Calculated properties

- intermetallic TaRuIrAl (Pmmm): SOGGA calculated band gap 0.00 eV
- Ag2WS4 (I-42m): rVV10 lowest optical phonon at the zone centre (negative if imaginary) 41.76 cm⁻¹
- RbKTl2S2 (Pm): r²SCAN static permittivity 9.6
- ordered Mo0.5W0.5Rh2Cu (Cmmm): PET-MAD-S 1.6 (machine-learned potential) transverse speed of sound in a polycrystal 2.648 km/s, elastic Debye temperature 369.8 K
- intermetallic CsKAuBi (Ama2): LDA energy of formation -0.42 eV per atom
- ordered Hf0.25Ti0.75Zn (I4/mmm): GGA-PBEsol (remark: doubtful: the cell and its end members may not have kept one structure) energy of mixing from TiZn and HfZn in the P4/mmm structure 21.87 meV/atom
- intermetallic ZrCdCu (P-6m2): MS-PBEl energy of formation -0.11 eV per atom
- Au2InZn3 (P-4m2): r²SCAN volume 19.5 Å³ per atom
- cesium silver hafnium fluoride CsAgHfF6 (P312): GGA-PBEsol volume 21.7 Å³ per atom
- rubidium silver zinc sulfide RbAgZnS2 (C2/c): PBEsol+D3(BJ) calculated band gap 1.03 eV [lab value: RbAgZnS2 (alloy, I4/mmm): band gap = 2.05 eV (UV-vis diffuse reflectance)]
- Pb2SnBr6 (R-3m), at 1 GPa: r2SCAN+rVV10 change in volume -4.908 %
- ZnSiN2 (zinc silicon nitride) (I-42d): PBEsol+D3(BJ) mean electron mass 0.35 electron masses